Computed values

## HfO6Zr2 [#5], +1.2% uniaxial strain along [100]
r2SCAN+rVV10 results
remark: doubtful
mh* (harmonic average over directions): 2.175 mₑ

## BaBi3 [#221]
LDA results
electronic density of states near the Fermi level (within about 0.2 eV): 0.541 states/eV per atom
mean Fermi velocity ⟨vF⟩: 8.397 10⁵ m/s

## C2HfSi [#186]
PBEsol results
electron effective mass m*: 0.31 mₑ

## NiSe (nickel monoselenide) [#225]
PBE results
mean atomic volume: 16 Å³/atom
observed: NiSe (P63/mmc): volume 15.51 Å³/atom (diffraction)

## Al2AsSb [#115], P222 order
MACE-MPA-0 (machine-learned potential) results
mean atomic volume: 26 Å³/atom

## Heusler Co2MnSb
LDA results
largest atomic spin magnetic moment: 3.190 μ_B
Voigt-Reuss-Hill Poisson ratio ν_VRH: 0.400
aggregate compressional wave velocity VP: 5.119 km/s
polycrystalline transverse sound velocity: 2.093 km/s
Debye temperature from elastic constants: 303.6 K

## MgHg4S5 [R3m]
PBE results
remark: doubtful: the gap is so narrow that the bands may be inverted
electron effective mass m*: 0.04 mₑ

## AlCTaTi [#164], P-3m1 order with 17% unlike pairs
PBE results
electronic density of states near the Fermi level (within about 0.4 eV): 0.342 states/eV per atom

## Ge5SSe4 [#166]
PET-OMat-S (machine-learned potential) results
B0: 51 GPa

## MoN2Ti [#164], P-3m1 order with 62% unlike pairs
r2SCAN results
remark: doubtful: it includes the strain energy of another functional's geometry
ΔE relative to the Cc configuration: 0.455 meV/atom

## Sb2Te3 (diantimony tritelluride), freestanding sheet, +3% biaxial strain in its plane
PBEsol results
electron effective mass m*: 0.09 mₑ

## AuCu2Sn [#38], +1% biaxial strain in the (001) plane, other dimensions held
LDA results
calculated Eg: 0.0 eV